formula	space group	case	theory	result	experimental value
HfCaCl$_6$	R-3	-	PET-OMat-S (machine-learned potential)	bulk modulus K 13 GPa	-
NaAg2AlCl6	R3	-	DFT-r2SCAN	volume per atom 22 Å³/atom	-
Mg$_2$Pb$_3$Se$_5$	R-3m	ε$_{biax}$ = -1% in the (11-20) plane	DFT-r2SCAN	volume per atom 26 Å³/atom	-
Ga$_8$Se$_5$S$_3$	P3m1	at 2 GPa	HSE06+D3	calculated band gap 1.8 eV	-
AuLiH$_2$S$_2$	Pm	at 3 GPa	DFT-PBEsol	ΔV/V -8.889 %	-
SbN9	R-3	at 0.5 GPa	GW (G0W0 from HSE06)	strong-absorption onset (α = 10 μm⁻¹) 5.868 eV; spectral reflectance at 589 nm 11.47 %; index of refraction at 589 nm 2.024; optical constant k at λ = 589 nm 0.000; index of refraction at 193 nm 3.555; optical constant k at λ = 193 nm 0.774	-
TiPt2Al5	I4/mmm	-	MACE-MPA-0 (machine-learned potential)	lowest Γ-point phonon frequency excluding acoustic modes (imaginary reported as negative) 66.50 1/cm	-
Zr$_2$BC	Cmcm	-	DFT-r2SCAN	volume per atom 14 Å³/atom	-
Pb5S2SeTe2	I4mm	+3% biaxial strain in the (110) plane, other dimensions held	AK13	harmonic mean of the directional hole effective masses 0.338 m0	-
CdZnSSe	P63mc	-1% biaxial strain in the (10-10) plane	r2SCAN0	calculated minimum vertical band gap 3.180 eV	Cd0.5Zn0.5S0.5Se0.5 (wurtzite, P63mc): band gap = 2.43 eV (film, 300 K, optical transmission)
Ru2CuAl3	P4/mmm	-	DFT (LDA)	DOS within ~0.2 eV of E$_F$ 0.348 states/eV per atom	-
La2PbI2	R-3m	+0.5% biaxial strain in the (001) plane	r2SCAN+D3(BJ)	strong-absorption onset (α = 10 μm⁻¹) 0.798 eV; spectral reflectance at 589 nm 24.59 %; index of refraction at 589 nm 2.593; optical constant k at λ = 589 nm 0.919; index of refraction at 193 nm 1.572; optical constant k at λ = 193 nm 1.767	-